DFT results

PBEsol+U predicts that double perovskite Sr2NiWO6 [I4/m, tetragonal] (uniaxial strain ε = +2% along [001]) has a highest spin moment of any atom of 1.776 μB. Experimentally, unstrained Sr2NiWO6 (tetragonal B-site ordered double perovskite, I4/m) has an ordered moment of 1.9 μB (for Ni, 1.5 K, neutron powder diffraction).